monoclinic In₆Al₂P₂Sb₅As in #8 | r2SCAN meta-GGA | ΔH_f -0.27 eV atom⁻¹
orthorhombic Ti₂HfB₄ in #71 | GGA-PBEsol | ΔH_f -0.97 eV atom⁻¹
tetragonal CuZn₃Ru₄V₄ in #107 | GGA-PBEsol | ΔH_f -0.23 eV atom⁻¹
triclinic C₂₆H₁₂S₈ in #2 | PET-MAD-S 1.6+D3(BJ) (machine-learned potential) | ΔH_f 0.09 eV atom⁻¹
tetragonal GaRh₂YSi in #129 | AM05 (remark: doubtful: it includes the strain energy of another functional's geometry) | ΔH_f -1.01 eV atom⁻¹
MnFe3C4 in Pmm2 | r2SCAN meta-GGA | ΔH_f 0.85 eV atom⁻¹
tetragonal PbAgNi₂ in #123 | r2SCAN meta-GGA | ΔH_f 0.26 eV atom⁻¹
tetragonal HfCaN₂ in #129 | SCAN (remark: doubtful: it includes the strain energy of another functional's geometry) | ΔH_f -1.61 eV atom⁻¹
hexagonal ordered Li₃As₀.₅Sb₀.₅ in #187 | HSE06 hybrid DFT | ΔH_f -0.76 eV atom⁻¹
tetragonal SnMn₂V in #123 | RPA@PBEsol (remark: doubtful: it includes the strain energy of another functional's geometry) | ΔH_f -0.04 eV atom⁻¹
KScRu2O6 in P4/mmm | GGA-PBEsol | ΔH_f -1.58 eV atom⁻¹
trigonal Ag₂LiRbTe₂ in #164 | r2SCAN+rVV10 (remark: doubtful: it includes the strain energy of another functional's geometry) | ΔH_f -0.67 eV atom⁻¹
MgPb3Se4 in P-43m | HSE06 hybrid DFT | ΔH_f -0.61 eV atom⁻¹
orthorhombic RuMn in #74 | optB86b-vdW (remark: doubtful: it includes the strain energy of another functional's geometry) | ΔH_f 0.21 eV atom⁻¹
hexagonal SnCuSr in #194 | HSE06 hybrid DFT | ΔH_f -0.43 eV atom⁻¹
BaCu4Sb2 in R-3m | GGA-PBEsol | ΔH_f -0.27 eV atom⁻¹
cubic Al₂PtRh in #225 | DFT-LDA | ΔH_f -0.98 eV atom⁻¹
hexagonal Ga₂U in #191 | PET-OMat-S (machine-learned potential) (remark: doubtful: the cell's symmetry or starting geometry may have kept it from a lower structure) | ΔH_f -0.18 eV atom⁻¹ [experimental value: formation enthalpy = -121 kJ/mol, or -0.419 eV per atom (give or take 0.062, at 298 K, by liquid gallium solution calorimetry)]
orthorhombic NiTiHf in #62 | DFT-LDA | ΔH_f -0.35 eV atom⁻¹
tetragonal Ag₂Au₈VNb in #123 | r2SCAN-L (remark: doubtful: it includes the strain energy of another functional's geometry) | ΔH_f -0.01 eV atom⁻¹
Hf2ZrGe2 in P4/mbm | PET-OMat-S (machine-learned potential) | ΔH_f -0.73 eV atom⁻¹
tetragonal Cu₂BaP₂ in #129 | GGA-PBEsol | ΔH_f -0.57 eV atom⁻¹
rhombohedral In₂ZnSe₄ in #160 | LAK (remark: doubtful: it includes the strain energy of another functional's geometry) | ΔH_f -0.70 eV atom⁻¹
tetragonal Al₃AgNiCo in #139, I4/mmm site ordering, fraction of unlike pairs = 80% | HSE06 hybrid DFT (remark: doubtful: it includes the strain energy of another functional's geometry) | ΔH_f -0.36 eV atom⁻¹
Si6H22N2O6P2 in P21/c | rVV10 | ΔH_f -0.55 eV atom⁻¹
Hf2ZrN2 in R3m | r2SCAN meta-GGA | ΔH_f -1.67 eV atom⁻¹
orthorhombic PtCr in #51 | WC (remark: not the ground state; doubtful: it includes the strain energy of another functional's geometry) | ΔH_f -0.19 eV atom⁻¹
Ba4Hf3RuO12 in P4/mmm | SevenNet-0 (machine-learned potential) | ΔH_f -3.00 eV atom⁻¹
rhombohedral ZrLaN₂ in #166 | SevenNet-l3i5 (machine-learned potential) | ΔH_f -1.53 eV atom⁻¹
Na3Ba3As2Bi in P-62m | SCAN (remark: doubtful: it includes the strain energy of another functional's geometry) | ΔH_f -0.97 eV atom⁻¹
trigonal CrIrTlO₆ in #149 | r2SCAN meta-GGA (remark: doubtful) | ΔH_f -1.22 eV atom⁻¹
Y6In2CN in P4/mmm | LAK (remark: doubtful: it includes the strain energy of another functional's geometry) | ΔH_f -0.90 eV atom⁻¹